ZnCu2 (space group I4/mmm), (100)-oriented surface, t_film = 3.9 Å by DFT-PBEsol → work function 4.26 eV
Sn2TeSSe2 (space group P2/m), sheet, 1 layer by DFT-HSE06 (remark: doubtful) → work function 5.20 eV
B2 CoTi (space group Pm-3m), (110) surface, 4.2 Å film by DFT-PBE → work function 4.02 eV
NbRu2Al (space group Fm-3m), (110) surface, 8.7 Å film by DFT-PBEsol → work function 4.56 eV
Ga (space group Cmce), (100) surface, 6.8 Å film by BLYP → work function 4.03 eV [measured: Ga (Cmce): work function 4.2 eV (metallic)]
CoNi2Al3 (space group P-3m1), (10-10) surface, 14.0 Å film by DFT-PBEsol → work function 4.48 eV
trigonal SrGe2, (11-20)-oriented surface, t_film = 8.4 Å by DFT-r2SCAN → work function 3.57 eV
CdMn2Si (space group P4/mmm), (110)-oriented surface, t_film = 7.7 Å by DFT-PBEsol → work function 4.50 eV
Ni3FeB2 (space group Fmm2), (110)-oriented surface, t_film = 7.3 Å by DFT-PBE → work function 4.62 eV
Hf2Ag (space group I4/mmm), (100) surface, 4.8 Å film by DFT-PBEsol → work function 3.30 eV
Bi2Ca (space group Cmcm), (001)-oriented surface, t_film = 6.8 Å by DFT-PBEsol → work function 3.95 eV
SnAgAu2 (space group P-6m2), (11-20)-oriented surface, t_film = 8.3 Å by PBEsol+D3(BJ) → work function 4.35 eV
fcc Ca (space group Fm-3m), (110)-oriented surface, t_film = 13.5 Å by DFT-PBE → work function 2.78 eV [measured: Ca (Fm-3m): work function 2.9 eV (approximate)]
TiSi, (010) slab, ca. 7 Å thick, outermost silicon exchanged for aluminum by AM05 → work function 3.93 eV
MoFeAl6 (space group C2/m), (010) surface, 9.1 Å film by DFT-PBEsol (remark: doubtful) → work function 4.45 eV
RuGe (space group Pm-3m), (110)-oriented surface, t_film = 12.9 Å by DFT-PBEsol → work function 4.88 eV
W2Ta (space group Fmmm), (001)-oriented surface, t_film = 6.8 Å by DFT-r2SCAN → work function 4.96 eV
WC-type MoP, (11-20)-oriented surface, t_film = 6.4 Å by DFT-PBEsol → work function 4.61 eV
Au, (111) film, about 7 Å thick, with Ag for the outermost Au by RPBE → work function 4.59 eV
rutile VO2, (100)-oriented surface, t_film = 9.1 Å by DFT-PBE → work function 5.58 eV [measured: VO2 (P21/c): work function 4.81 eV]
HfC, (001) film, about 12 Å thick, with Zr for the outermost Hf by DFT-PBE → work function 4.00 eV
fluorite-type CoSi2 (space group Fm-3m), (111)-oriented surface, t_film = 12.2 Å by DFT-PBEsol → work function 5.05 eV [measured: CoSi2 (Fm-3m): work function 4.77 eV (photoemission in ultrahigh vacuum)]
C54 TiSi2, (001)-oriented surface, t_film = 8.5 Å by DFT-PBEsol → work function 3.78 eV [measured: TiSi2 (Fddd): work function 3.95 eV]
ZrSiS (space group P4/nmm), (100) surface, 7.0 Å film by DFT (LDA) (remark: doubtful) → work function 4.92 eV